Computed values

Experimentally, unstrained La2Si2O7 (P-1) has a volume of 13.17 Å³/atom (diffraction). We ran DFT-PBEsol on H-type La2Si2O7 (uniaxial strain ε = -1.5% along [010]) and found that its volume is 12.9 Å³ per atom.
When NiPd4Co4 (I4/mmm) is calculated with DFT-PBEsol, the density of states within about 0.2 eV of the Fermi level is 0.890 states/eV per atom, the spin polarisation near the Fermi level is -62.96 % and the largest spin moment on one atom is 1.923 μB.
When KBe2BO3Br2 (R32) is calculated with SevenNet-l3i5 (machine-learned potential), the formation energy is -2.27 eV per atom.
When Fe9PdPt2 (P4/mmm) is calculated with PET-OMat-S (machine-learned potential), the volume is 13.0 Å³ per atom.